First-principles data

GGA-PBEsol predicts that Sn7Ge3Si6 (Pm) has a V/N of 26 Å³ per atom.
r²SCAN gives MnCoSn4 (I422) (remark: not the ground state; doubtful) a V/N of 20 Å³ per atom.
SevenNet-0 (machine-learned potential) predicts that O6ScTi2Y (P3m1) (6 GPa) has a V/N of 11 Å³ per atom.
PBE+D3(BJ) gives 3R-WS2 (R3m) (+2% biaxial strain in the (10-10) plane, other dimensions held) a wavenumber of the lowest-lying optical phonon at the Brillouin zone centre (negative if imaginary) of 289.1 cm-1.
MACE-MPA-0 (machine-learned potential) gives Al2GaO6Sc (R3) (uniaxial [0001] strain of +1.5%) a V/N of 10 Å³ per atom.
GGA-PBE gives Cu2NiZn (P4/mmm) a density of electronic states g(E) within roughly 0.2 eV on either side of the Fermi level of 0.288 states/eV per atom and a Fermi velocity averaged over the Fermi surface of 6.231 10⁵ m/s.
GGA-PBEsol predicts that zinc-blende GaP (F-43m) has a V/N of 20 Å³ per atom. Experiment gives it a volume of 20.24 Å³/atom (diffraction).
SevenNet-l3i5 (machine-learned potential) predicts that CrN (P63mc) has a formation enthalpy of -0.6 eV atom⁻¹. Measurements on CrN (fcc metal lattice, Fm-3m) find a formation enthalpy of -123 kJ/mol (298 K).
GGA-PBEsol predicts that BInNP (P3m1) (remark: without LO-TO splitting) has a maximum zone-center phonon frequency (no LO-TO splitting) of 928 cm-1.
PBE0 gives GePbSSe (Pm) (+2.4% (001) biaxial strain, out-of-plane dimension fixed) a computed Eg of 1.9 eV.
r²SCAN gives AsBr2RbSr2 (P-6m2) a wavenumber of the lowest-lying optical phonon at the Brillouin zone centre (negative if imaginary) of 40.31 cm-1.
r²SCAN predicts that Pb4SSeTe2 (P4/mmm) (+4.5% shear, axes [001] and [110]) has a mean NN distance of 3.165 Å, a distance from sulfur to the closest atom in its first coordination shell of 3.165 Å and a maximum distance from S to its first-shell neighbors of 3.168 Å.
r²SCAN gives trigonal Se (P3121) a V/N of 29 Å³ per atom. As measured, Se (P3121) has a volume of 27.26 Å³/atom (diffraction).
GGA-PBEsol predicts that a sheet of AsHg3ISe4 (in-plane εxx = εyy = +0.5%) has a mean NN distance of 2.555 Å, a thickness between the outermost atoms of 3.505 Å, a distance from iodine to the closest atom in its first coordination shell of 3.052 Å and a maximum distance from I to its first-shell neighbors of 3.052 Å.
r²SCAN predicts that fcc Ag has an isotropic Poisson ratio (VRH) of 0.370, an aggregate compressional wave velocity VP of 3.734 km s⁻¹, a transverse wave speed cT in a polycrystalline solid of 1.696 km s⁻¹ and a ΘD (elastic) of 220.1 K. Experimentally, it has a Poisson's ratio of 0.379 (298 K), a longitudinal speed of sound of 3.6 km/s (isotropic), a transverse speed of sound of 1.59 km/s (293 K, isotropic solid) and a Debye temperature of 215 K (representative value).
GGA-PBEsol predicts that Hf2O6Ti (I4/mmm) (8 GPa) has a cell length a of 3.467 Å, a c of 14.71 Å, a mass density of 9.410 g/cm3, a mean NN distance of 2.114 Å, a distance from titanium to the closest atom in its first coordination shell of 2.095 Å and a maximum distance from Ti to its first-shell neighbors of 2.095 Å.
PET-OMat-S (machine-learned potential) gives Be (Im-3m) a V/N of 8 Å³ per atom. Experimentally, Be (P63/mmc) has a volume of 8.11 Å³/atom (diffraction).
GGA-PBEsol gives Al2GaInSb4 (Pmm2) (3 GPa) a maximum distance from Sb to its first-shell neighbors of 2.761 Å and a volume change of -5.121 %.
GGA-PBEsol predicts that O4SiTi (Cmmm) (biaxially strained by -0.8% in the (001) plane) has a computed Eg of 0.9 eV.
revTPSS predicts that rock-salt HfN (Fm-3m) has a formation enthalpy of -1.9 eV atom⁻¹. Measurements on HfN (Fm-3m) find a formation enthalpy of -374 kJ/mol (298 K).
GGA-PBEsol gives ordered GaP0.75As0.25 (Pm) an incompressibility of 81 GPa.
GGA-PBEsol gives Hg6SSe5 (P3m1) (remark: doubtful: it includes the strain energy of another functional's geometry) a formation enthalpy of -0.2 eV atom⁻¹.
GGA-PBE predicts that Ga6Ni7Sc4 (Im-3m) has a net spin moment of 0.0 μB per atom.
GGA-PBEsol gives Ir4MgO8 (R3m) a V/N of 12 Å³ per atom.